Simulation summary

We ran HISS on UBiTe (P4/nmm, No. 129) and found that its magnetic moment per atom is 0.96 μ_B/atom. In the lab, it shows a saturation moment per atom of 0.7333 μB (single crystal, along c, 2 K, VSM magnetisation against field).